First-principles data

MACE-MPA-0 (machine-learned potential) run on PdRuSi2 (space group P21/m), +2% biaxial strain in the (001) plane, other dimensions held finished: energy relative to the unstrained cell = 11.89 meV/atom, mean in-plane stress, positive in tension = 6.312 GPa
PBE+U run on cubic perovskite lead titanate, relaxed from Pm-3m finished: volume = 12.7 Å³ per atom [measured: PbTiO3 (P4mm): volume = 12.68 Å³/atom (298 K, diffraction)]
PBEsol run on SnGe (space group P6_3mc, no. 186), P = 1 GPa finished: volume = 27.9 Å³ per atom
PBE+D3(BJ) run on SnPtS2Se2 (space group Pm, no. 6), (001) plane strained biaxially by +3% finished: volume = 21.5 Å³ per atom